rock-salt CaSe (Fm-3m): theory against experiment

Highest zone-center phonon (calculated without LO-TO splitting): calculated: MS2 173.8 cm⁻¹; SevenNet-l3i5 (machine-learned potential) 158 cm⁻¹; vdW-DF3-opt2 184 cm⁻¹; PBEsol 181.8 cm⁻¹; PBE+D3 178.4 cm⁻¹; LDA 191.9 cm⁻¹; PBE 169.8 cm⁻¹; r2SCAN 179.8 cm⁻¹; HSE06 177 cm⁻¹; PBE0 177 cm⁻¹; OFR2 186 cm⁻¹; LAK 176 cm⁻¹; revPBE+D3 192 cm⁻¹; r2SCAN+D4 183 cm⁻¹ | measured: 168 cm⁻¹ (single crystal, infrared reflection)
Band gap: calculated: PBE0 3.69 eV; GW (G₀W₀@PBEsol) 3.54 eV; DD-RSH-CAM 3.55 eV; GW (G₀W₀@PBE) 3.59 eV; MS2 2.52 eV; GW (G₀W₀@r2SCAN) 3.86 eV; PBEsol 1.88 eV; HSE06 3.00 eV; r2SCAN+rVV10 2.45 eV; CAM-B3LYP, on the r2SCAN+rVV10 structure 5.76 eV; LDA 1.75 eV; PBE 2.08 eV; GW (G₀W₀@LDA) 3.30 eV; SCAN 2.53 eV | measured: 3.85 eV
Bulk modulus: calculated: LDA 57.3 GPa; PET-OMAD, Reuss's bound at 300 K, on a structure that the potential relaxed and DFT didn't 47.8 GPa; revTPSS 49.7 GPa; PBE+D3 52.7 GPa; B3LYP 47.5 GPa; vdW-DF-cx 51.5 GPa; RPBE 43.3 GPa; r2SCAN 52 GPa; HSE06 50.3 GPa; OFR2 54.5 GPa; optB86b-vdW 51.9 GPa; rev-vdW-DF2 51.3 GPa; r2SCAN+rVV10 53.9 GPa; PBE0 50.5 GPa | measured: 51 GPa (equation of state); 52 GPa (298 K, isothermal); 49 GPa (NaCl type, mean cation polyhedral modulus, equals crystal's by symmetry)